Calculated properties

Compound, Space group, System, Theory, Remark, Result, measured
HfRuSr2O6, P4/mmm, -, DFT-PBE, -, density of states within about 0.2 eV of the Fermi level 0.286 states/eV per atom, -
MoTaS3Se, P3m1, +0.5% biaxial strain in the (0001) plane, DFT (LDA), -, density of states within about 0.2 eV of the Fermi level 0.423 states/eV per atom, -
IrCs2Cl3I3, R3m, -, DFT-PBE, -, density of states within about 0.2 eV of the Fermi level 0.798 states/eV per atom; spin polarisation near the Fermi level -83.02 %; largest spin moment on one atom 0.498 μB, -
Ru2TaTi, P4/mmm, -1% biaxial strain in the (110) plane, optB88-vdW, -, density of states within about 0.2 eV of the Fermi level 0.765 states/eV per atom; mean Fermi velocity 3.376 10⁵ m/s, -
fcc elemental iron, Fm-3m, -, DFT-PBEsol, not the ground state, density of states within about 0.2 eV of the Fermi level 1.636 states/eV per atom; mean Fermi velocity 3.776 10⁵ m/s; spin polarisation near the Fermi level -8.20 %; largest spin moment on one atom 0.397 μB, "ordered moment 0.7 μB (fcc, for Fe, metastable fcc phase)"
Rh, Fm-3m, at 3 GPa, LAK, -, density of states within about 0.2 eV of the Fermi level 1.338 states/eV per atom; mean Fermi velocity 5.990 10⁵ m/s, -
Co, Fm-3m, -1.5% uniaxial strain along [110], DFT (r2SCAN), -, density of states within about 0.2 eV of the Fermi level 0.711 states/eV per atom; mean Fermi velocity 5.245 10⁵ m/s; spin polarisation near the Fermi level -67.03 %; largest spin moment on one atom 1.949 μB, "Co (cubic close-packed (fcc), nanocrystalline, Fm-3m): ordered moment 1.8 μB (film, 21.6 nm, for Co, 300 K, SQUID magnetometry)"
VSr2ScO6, P4/mmm, -, PBEsol+U, -, density of states within about 0.2 eV of the Fermi level 0.105 states/eV per atom, -
WTaS2Se2, P-6m2, -, DFT-PBE, -, density of states within about 0.2 eV of the Fermi level 0.432 states/eV per atom, -
Cr3Mo, Cmmm, +1% uniaxial strain along [010], DFT-PBEsol, -, "density of states within about 0.2 eV of the Fermi level 0.764 states/eV per atom; mean Fermi velocity 4.777 10⁵ m/s; energy relative to the unstrained cell 1.333 meV/atom; uniaxial stress, positive in tension 3.266 GPa", -
rock-salt chromium mononitride, -, -, DFT-PBEsol, not the ground state, density of states within about 0.2 eV of the Fermi level 1.243 states/eV per atom; mean Fermi velocity 2.419 10⁵ m/s; spin polarisation near the Fermi level 57.30 %; shear modulus (Hill average) 98.47 GPa; Young's modulus (Hill average) 255.6 GPa; elastic constant C11 441.3 GPa, "Young's modulus 400 GPa (298 K); CrN (Fm-3m): C11 540 GPa (film, X-ray diffraction strain analysis of a polycrystalline coating)"
lanthanum monoxide (LaO), Fm-3m, on the lattice of SmO, RPBE, -, density of states within about 0.2 eV of the Fermi level 0.379 states/eV per atom; mean Fermi velocity 9.085 10⁵ m/s, -
Ir2PtNiSi4, Pm, -1.6% biaxial strain in the (100) plane, DFT-PBE, -, "density of states within about 0.2 eV of the Fermi level 0.254 states/eV per atom; mean in-plane stress, positive in tension -5.352 GPa", -
BiPt2SrP, I4mm, -, MS2, -, density of states within about 0.2 eV of the Fermi level 0.496 states/eV per atom, -
VTaC2, P63mc, at 5 GPa, DFT-PBE, -, density of states within about 0.2 eV of the Fermi level 0.608 states/eV per atom, -
PdCoGe2, P21, on the lattice of RuPdGe2, DFT-PBE, -, density of states within about 0.2 eV of the Fermi level 0.515 states/eV per atom, -
tungsten monocarbide (WC), P63mc, -, DFT-PBE, -, density of states within about 0.2 eV of the Fermi level 0.247 states/eV per atom; mean Fermi velocity 3.347 10⁵ m/s; shear modulus (Hill average) 64.42 GPa; Young's modulus (Hill average) 178.8 GPa; elastic constant C11 335.9 GPa; elastic constant C12 180.8 GPa, "WC (simple hexagonal, P-6m2): Young's modulus 696 GPa; WC (δ-WC, hexagonal, P-6m2): shear modulus 274 GPa"
gamma-titanium monoaluminide, P4/mmm, -, DFT-PBE, -, density of states within about 0.2 eV of the Fermi level 0.898 states/eV per atom; mean Fermi velocity 3.713 10⁵ m/s, -
SnCuAg2, Pmm2, -1% uniaxial strain along [001], TPSS, -, density of states within about 0.2 eV of the Fermi level 0.263 states/eV per atom, -
AlRuBi2O6, P4/mmm, -, DFT-PBE, -, density of states within about 0.2 eV of the Fermi level 0.370 states/eV per atom, -
MoTiS2Se2, P3m1, +4.5% biaxial strain in the (0001) plane, r2SCAN+rVV10, doubtful, density of states within about 0.2 eV of the Fermi level 0.223 states/eV per atom, -
Heusler Co2MnGa, Fm-3m, -, RPBE, -, density of states within about 0.2 eV of the Fermi level 0.636 states/eV per atom; mean Fermi velocity 1.930 10⁵ m/s; spin polarisation near the Fermi level 57.44 %; largest spin moment on one atom 2.741 μB, "ordered moment 3 μB (L21, for Mn)"
TaNbC2, R-3m, +2.4% biaxial strain in the (0001) plane, DFT-PBE, -, "density of states within about 0.2 eV of the Fermi level 0.362 states/eV per atom; mean Fermi velocity 7.040 10⁵ m/s; energy relative to the unstrained cell 22.99 meV/atom; mean in-plane stress, positive in tension 13.28 GPa", -
ZrGeSb, P4/nmm, -, DFT-PBEsol, -, density of states within about 0.2 eV of the Fermi level 0.344 states/eV per atom, -
V3Co, Pm-3n, -, DFT (LDA), doubtful, density of states within about 0.2 eV of the Fermi level 0.804 states/eV per atom, -
Ge2Ga2Te5, P-3m1, -, rVV10, -, density of states within about 0.2 eV of the Fermi level 0.440 states/eV per atom, -
diplatinum silicide (Pt2Si), P63/mmc, at 20 GPa, WC, -, density of states within about 0.2 eV of the Fermi level 0.459 states/eV per atom, -
body-centered cubic niobium metal, -, +2% biaxial strain in the (001) plane, WC, -, density of states within about 0.2 eV of the Fermi level 1.504 states/eV per atom; mean Fermi velocity 5.497 10⁵ m/s, -
NiCuIrRu, P4mm, -, DFT (LDA), -, density of states within about 0.2 eV of the Fermi level 0.866 states/eV per atom; mean Fermi velocity 3.386 10⁵ m/s, -
CoVGe, P63/mmc, on the lattice of MnCoGe, DFT-PBE, -, density of states within about 0.2 eV of the Fermi level 1.003 states/eV per atom; largest spin moment on one atom 0.000 μB, -
K2WBr3I3, R3m, -, RPBE, -, density of states within about 0.2 eV of the Fermi level 1.046 states/eV per atom, -
hexagonal close-packed iridium, -, -3% biaxial strain in the (0001) plane, DFT-PBEsol, -, "density of states within about 0.2 eV of the Fermi level 1.091 states/eV per atom; mean Fermi velocity 5.980 10⁵ m/s; energy relative to the unstrained cell 58.36 meV/atom; mean in-plane stress, positive in tension -24.58 GPa", -